Computed values

At the GAM level, the nickel copper arsenide NiCuAs2 (space group P-3m1) shows a volume of 16.0 Å³/atom.
Experimentally, KLaS2 (R-3m) has a band gap of 3.82 eV (doped, band edge in photoluminescence excitation). At the DD-RSH-CAM+SOC level, the potassium lanthanum sulfide KLaS2 (space group R-3m) (+1.5% uniaxial strain along [1-100]) shows a computed band gap of 4.18 eV.
At the PBEsol level, CsLaTe2O8 (space group P-3m1) shows an elastic constant C33 of 16.41 GPa, an elastic constant C44 of 10.63 GPa, a Poisson's ratio (Hill average) of 0.249, a longitudinal speed of sound in a polycrystal of 2.746 km/s, a transverse speed of sound in a polycrystal of 1.587 km/s and an elastic Debye temperature of 184.5 K.
At the PBEsol level, ZrAuCuAl (space group F-43m) (on the lattice of ZrNiCuAl) shows a lowest optical phonon at the zone centre (negative if imaginary) of 140.9 cm⁻¹.
In the lab, unstrained NiFe (P4/mmm) shows a volume of 11.49 Å³/atom (diffraction). According to PBEsol, tetrataenite (NiFe) (-1.5% uniaxial strain along [100]) has a volume of 10.7 Å³/atom.
At the r2SCAN level, the potassium aluminum niobium oxide KAl2NbO6 (space group C2/m) shows a lowest optical phonon at the zone centre (negative if imaginary) of -119.0 cm⁻¹, a mean electronic relative permittivity of 3.526 and a long-wavelength refractive index (mean over directions) of 1.878.
At the r2SCAN level, Y2ZnIn intermetallic (space group P4/mmm) (+2.4% uniaxial strain along [001]) shows a volume of 24.6 Å³/atom.
According to rVV10, ordered Hf0.75Zr0.25Se1.25Te0.75 (space group P3m1) has a formation energy of -1.09 eV/atom.
According to HSE06, Ca2AgAl7 (space group P-4m2) (on the lattice of La2AgAl7) has a computed band gap of 0.00 eV.
At the HSE06 level, ordered Mg0.75Zn0.25Cl2 (space group C2) shows a computed band gap of 6.46 eV.
According to WC, MgPt6Cu intermetallic (space group Fm-3m) has a volume of 14.7 Å³/atom.
At the WC level, the calcium zinc tungsten oxide CaZn2WO6 (space group R3) shows a formation energy of -2.10 eV/atom.
According to SevenNet-0 (machine-learned potential), Ca2ScIO6 (space group R3) has a shear modulus (Hill average) of 25.53 GPa, a Young's modulus (Hill average) of 67.48 GPa, an elastic constant C11 of 116.0 GPa, an elastic constant C12 of 72.23 GPa, an elastic constant C13 of 34.68 GPa and an elastic constant C33 of 78.39 GPa.
According to PBEsol, YRuIn5 intermetallic (space group P4/mmm) has a computed band gap of 0.00 eV.
According to r2SCAN, PdAg5 intermetallic (space group P2/m) has a lattice constant a of 4.083 Å, a lattice constant b of 4.073 Å, a lattice constant c of 6.402 Å, a density of 10.63 g/cm³, a mean distance to the nearest neighbour of 2.855 Å and a mean distance from Pd to its 12 nearest neighbours of 2.866 Å.
According to HSE06, HfAg5 intermetallic (space group P4/mmm) has a volume of 18.4 Å³/atom.